Computed values

| Formula | Space group | Case | Method | Remark | Volume per atom [Å³ per atom] | experimental value |
|---|---|---|---|---|---|---|
| Zr2SSe3 | P3m1 | - | PBE+D3(BJ) | - | 23.7 | - |
| Cs4ZnCl6 | Im-3m | at 3 GPa | DFT-PBEsol | - | 33.8 | - |
| Li9Ge4 | P6_3/mmc | -2.4% uniaxial strain along [0001] | DFT-PBE | - | 15.5 | unstrained Li9Ge4 (Cmcm): volume 16.61 Å³/atom (diffraction) |
| TlNbSn2 | P6_3mc | - | PET-MAD-S 1.6 (machine-learned potential) | - | 23.7 | - |
| TaNbO4 | Cmmm | at 5 GPa | DFT-PBEsol | - | 11.5 | - |
| Ti | Im-3m | - | DFT-PBE | - | 17.3 | volume 17.68 Å³/atom (298 K, diffraction) |
| Sn3Ge4C | P3m1 | -2.25% biaxial strain in the (10-10) plane | DFT-PBE | - | 24.1 | - |
| ZrSi2O6 | C2/c | - | rigid-ion Morse (force field) | - | 12.6 | - |
| Mn3Ga | Pm-3n | - | MACE-MPA-0 (machine-learned potential) | not the ground state | 12.5 | - |
| Tl3Pb | P6_3/mmc | - | DFT (LDA) | - | 27.5 | - |
| Mn | Fm-3m | started as Fmmm | MACE-MPA-0 (machine-learned potential) | - | 11.3 | Mn (I-43m): volume 12.21 Å³/atom (298 K, diffraction) |
| BaHg2PAs | P4mm | - | DFT-PBEsol | - | 29.3 | - |
| SnSi5C6 | P3m1 | -1.2% biaxial strain in the (10-10) plane | MACE-MPA-0 (machine-learned potential) | - | 11.2 | - |
| InGa2As2Sb | Imm2 | - | PET-OMat-S (machine-learned potential) | - | 27.7 | - |
| HfSi3O8 | Cmmm | - | PET-MAD-S 1.6+D3(BJ) (machine-learned potential) | - | 8.9 | - |
| Ga4As2N3Sb3 | Cm | - | DFT-PBEsol | - | 18.8 | - |